First-principles data

Mn3 Pd1 (Pm-3m, no. 221) was studied in optB88-vdW, where its density of electronic states g(E) within roughly 0.2 eV on either side of the Fermi level equals 1.327 states/eV per atom, its Fermi-surface average of vF equals 3.128 10⁵ m/s, its spin polarisation near the Fermi level equals 14.11 % and its maximum site-projected spin moment equals 0.376 μB. Ge1 Ni1 Pd1 Zr1 (F-43m, no. 216) was studied in HSE, where its density of electronic states g(E) within roughly 0.2 eV on either side of the Fermi level equals 0.316 states/eV per atom and its Fermi-surface average of vF equals 5.662 10⁵ m/s. Mg5 Sn2 Ti1 (C222, no. 21) (on the lattice of Mg5TiAl2) was studied in r²SCAN, where its density of electronic states g(E) within roughly 0.2 eV on either side of the Fermi level equals 0.427 states/eV per atom, its spin polarisation near the Fermi level equals -1.93 % and its maximum site-projected spin moment equals 1.331 μB. Ba1 F1 Ni1 P1 (P4/nmm, no. 129) (-0.8% biaxial strain in the (001) plane) was studied in HISS, where its density of electronic states g(E) within roughly 0.2 eV on either side of the Fermi level equals 0.276 states/eV per atom. Within HISS, Mo1 Pt1 (P4/mmm, no. 123) is found to have a density of electronic states g(E) within roughly 0.2 eV on either side of the Fermi level of 0.557 states/eV per atom and a Fermi-surface average of vF of 5.837 10⁵ m/s. Within GGA-PBEsol, B4 V1 Zr1 (P6/mmm, no. 191) is found to have a density of electronic states g(E) within roughly 0.2 eV on either side of the Fermi level of 0.309 states/eV per atom, a free-carrier plasma energy averaged over all directions of 5.751 eV, an ab-plane unscreened plasma frequency of 6.071 eV, a Drude plasma energy ħω_p along the c axis of 5.049 eV, a direction-averaged resistivity scaling figure of merit (ρ0λ) of 9.103 10⁻¹⁶ Ω m² and a basal-plane ρλ of 8.216 10⁻¹⁶ Ω m². Within AM05, Cd1 Pt1 Rh1 Zn1 (Pmmm, no. 47) is found to have a density of electronic states g(E) within roughly 0.2 eV on either side of the Fermi level of 0.282 states/eV per atom, a free-carrier plasma energy averaged over all directions of 5.260 eV and a direction-averaged resistivity scaling figure of merit (ρ0λ) of 14.78 10⁻¹⁶ Ω m². Within optB88-vdW, Ag1 As1 Cu2 Te4 (I-42m, no. 121) (+1.6% biaxial strain in the (001) plane, other dimensions held) is found to have a density of electronic states g(E) within roughly 0.2 eV on either side of the Fermi level of 0.324 states/eV per atom. Al2 Ir1 (Pmmm, no. 47) was studied in HSE, where its density of electronic states g(E) within roughly 0.2 eV on either side of the Fermi level equals 0.224 states/eV per atom. Within HISS, L12 trinickel aluminide (+3.6% biaxial strain in the (110) plane) is found to have a density of electronic states g(E) within roughly 0.2 eV on either side of the Fermi level of 0.244 states/eV per atom, a spin polarisation near the Fermi level of 16.92 %, a maximum site-projected spin moment of 0.607 μB, a strain energy Es of 29.91 meV per atom and an avg. in-plane stress (+ = tension) of 10.97 GPa. Measurements on unstrained Ni3Al (cubic Cu3Au type (L1_2), Pm-3m) find an ordered moment of 0.075 μB (for Ni, magnetisation). PtCuGa2 (I-4m2) was studied in SCAN+rVV10, where its density of electronic states g(E) within roughly 0.2 eV on either side of the Fermi level equals 0.181 states/eV per atom and its Fermi-surface average of vF equals 9.764 10⁵ m/s. Within r²SCAN, As1 B3 N2 (P3m1, no. 156) is found to have a density of electronic states g(E) within roughly 0.2 eV on either side of the Fermi level of 0.072 states/eV per atom, a free-carrier plasma energy averaged over all directions of 2.912 eV, an ab-plane unscreened plasma frequency of 3.184 eV, a Drude plasma energy ħω_p along the c axis of 2.272 eV, a direction-averaged resistivity scaling figure of merit (ρ0λ) of 36.24 10⁻¹⁶ Ω m² and a basal-plane ρλ of 31.02 10⁻¹⁶ Ω m². Cu1 In1 Sn1 (P6_3mc, no. 186) was studied in r²SCAN+rVV10, where its density of electronic states g(E) within roughly 0.2 eV on either side of the Fermi level equals 0.399 states/eV per atom. rutile niobium dioxide (at 2.5 GPa) was studied in MS-PBEl, where its density of electronic states g(E) within roughly 0.2 eV on either side of the Fermi level equals 0.453 states/eV per atom. Mo2 N3 V4 (C2, no. 5) was studied in GGA-PBEsol, where its density of electronic states g(E) within roughly 0.2 eV on either side of the Fermi level equals 0.797 states/eV per atom, its Hill-averaged shear modulus GH equals 143.9 GPa, its polycrystalline Young's modulus (Hill) equals 372.2 GPa, its ν_VRH equals 0.293, its longitudinal wave velocity of the polycrystalline aggregate equals 8.110 km/s and its polycrystalline transverse sound velocity equals 4.387 km/s. Ag5 Sn1 (P-62m, no. 189) (-2% biaxial strain in the (0001) plane) was studied in optB86b-vdW, where its density of electronic states g(E) within roughly 0.2 eV on either side of the Fermi level equals 0.309 states/eV per atom.